Formula	Space group	System	lab value	Functional	Remark	Result
TiSiO4 (titanium orthosilicate)	I41md	-	-	MACE-MPA-0+D3(BJ) (machine-learned potential)	-	VRH shear modulus G 143.1 GPa; VRH Young's modulus 362.1 GPa; maximum zone-centre vibrational frequency of the computational cell 880.7 1/cm; Poisson's ratio (Voigt–Reuss–Hill average) 0.266; isotropic aggregate VP 10.29 km/s; transverse acoustic velocity vT in polycrystalline form 5.814 km/s
magnesium zinc cadmium oxide MgZn2CdO4	Pm	-	-	DFT-HSE06	-	computed bandgap energy 2.3 eV
BaZrFe4P4	C2/m	(010) surface, 5.7 Å film	-	DFT-PBEsol	doubtful: it includes the strain energy of another functional's geometry	surface energy per unit area 1.7 J/m2
Ga4AlAs2Sb3	P1	-	-	DFT-PBE	-	cell volume per atom 27 Å^3/atom
Rh-Pb-Bi compound RhPbBi	Ima2	(010) surface, t_film = 10.1 Å	-	revPBE	-	E_vac − EF 3.6 eV
ZrSi2-type hafnium digermanide (001) surface	-	t_film = 7.5 Å	-	vdW-DF	doubtful: it includes the strain energy of another functional's geometry	surface energy per unit area 0.9 J/m2
MgZnSi2O6	R3	-	-	SevenNet-0 (machine-learned potential)	-	enthalpy of formation -2.4 eV per atom
SiGeO4	Cmmm	Sb on the Ge site, 1 in every 4 substituted	-	DFT-PBE	doubtful	substitution energy E_sub 3.2 eV
D0a TaNi3 (001) surface	-	t_film = 4.5 Å	-	DFT-r2SCAN	-	E_vac − EF 4.4 eV
Sc3AlInN5	Imm2	-	-	DFT (LDA)	-	hole effective mass mh* harmonically averaged over directions 0.463 m0
Pd-Zn compound Pd3Zn	P63/mmc	(0001) surface, t_film = 6.8 Å	-	DFT-PBE	-	E_vac − EF 4.9 eV
manganese cobalt phosphide MnCoP	Pnma	(010) surface, t_film = 5.1 Å	-	DFT-PBEsol	-	largest on-site spin moment 2.946 μB
AlP (aluminum phosphide)	-	(110)-cut slab, ≈12 Å thick, P → N substitution at the outermost P sites	-	DFT-r2SCAN	-	computed minimum vertical band gap 1.006 eV
Ba2Pd4PNSb2	P4mm	-	-	LAK	doubtful	electronic DOS in a window of about ±0.4 eV centered on the Fermi energy 0.355 states/eV per atom
Pt4SeS7	-	sheet	-	DFT-PBEsol	doubtful	ionization energy 6.4 eV
CdZnSe2	P3m1	(11-20) surface, 8.3 Å film	-	DFT-PBEsol	-	EA 4.1 eV
HfTiN2	P4/mmm	(110) surface, 8.8 Å film	-	r2SCAN+rVV10	-	electronic DOS in a window of about ±0.2 eV centered on the Fermi energy 0.457 states/eV per atom
In2AlPAs2 (010) surface	Cm	t_film = 6.2 Å	-	PBE+D3(BJ)	-	EA 4.7 eV
yttrium scandium indium nitride YSc2InN4	R-3m	-	-	PET-OMat-S (machine-learned potential)	-	bulk elastic modulus 173 GPa
epsilon-InSe	P-6m2	sheet, 1 layer	InSe (layered, R3m): electron affinity = 4.45 eV (few layers)	HSE06@PBE	-	EA 4.1 eV
SnPbGe2Se4	Pm	neutral Cu interstitial defect, 32 atoms per supercell, pure elements as reference	-	PET-MAD-S 1.6 (machine-learned potential)	doubtful: it includes the strain energy of another functional's geometry	defect formation enthalpy ΔHf 0.5 eV
Co3Pt3Ni2	R3m	-	-	DFT-PBE	-	unit-cell edge length a 2.667 Å; length of lattice vector c 50.95 Å
BiSbI6	R3	-	-	PBE+D3(BJ)	-	hole effective mass mh* harmonically averaged over directions 1.361 m0; VRH shear modulus G 6.98 GPa; VRH Young's modulus 17.50 GPa; elastic modulus C11 25.25 GPa; elastic modulus C12 7.78 GPa
GaAlNP	P3m1	Pb on the Ga site, dopant: Pb, 25%	-	MS2	-	computed max. energy gap near EF 1.000 eV; computed energy of the lowest unoccupied state relative to the highest occupied state 0.000 eV